First-principles data

trigonal CaAl$_{2}$Ge$_{2}$ [P-3m1] / revPBE+D3(BJ) (remark: doubtful: it includes the strain energy of another functional's geometry) / E$_{form}$ -0.39 eV atom⁻¹
3R-copper gallium oxide, (11-20) face, 4.5 Å thick film / B3LYP+D3(BJ) / calculated E$_{g}$^dir 2.287 eV [expt.: bulk CuGaO2 (Pna21): band gap = 1.47 eV (powder, diffuse reflectance absorption edge)]
rhombohedral ZnCd$_{3}$Te$_{3}$Se [R3m] / PET-OMat-S (machine-learned potential) / atomic volume 32.9 Å³/atom
monoclinic TiVSi$_{4}$ [C2], Zr-for-Ti substitution, 1 out of 6 / PBEsol / substitutional energy 0.15 eV
L12 AgPt$_{3}$, (111) face, 9.1 Å thick film / PBEsol / density of electronic states g(E) within roughly 0.2 eV on either side of the Fermi level 0.865 states/eV per atom
CdI2-type magnesium bromide, ultrathin sheet, 4 monolayers / PBE+D3(BJ) / ionization potential (IP) 7.28 eV
monoclinic In$_{5}$GaTe$_{3}$Se$_{3}$ [Cm] / r2SCAN+D3(BJ) / unit-cell edge length a 7.163 Å / length of lattice vector b 12.34 Å / c-axis length 8.964 Å / volumetric mass density 5.471 g cm⁻³ / average nearest-neighbour interatomic distance 2.637 Å / cell angle beta (conventional cell) 104.4 deg
orthorhombic WTiO$_{4}$ [Imm2], (100) face, 6.0 Å thick film / r²SCAN / ionization potential (IP) 3.97 eV